DFT results

Measurements on unstrained Ge2SSe (alloy, Pnma) find a smallest direct gap of 1.38 eV (polarised absorption and photoreflectance). When monoclinic Ge₂SSe (P2₁/m) (-2.4% [100] uniaxial strain) is calculated with PW91, the theoretical smallest direct gap is 1.006 eV.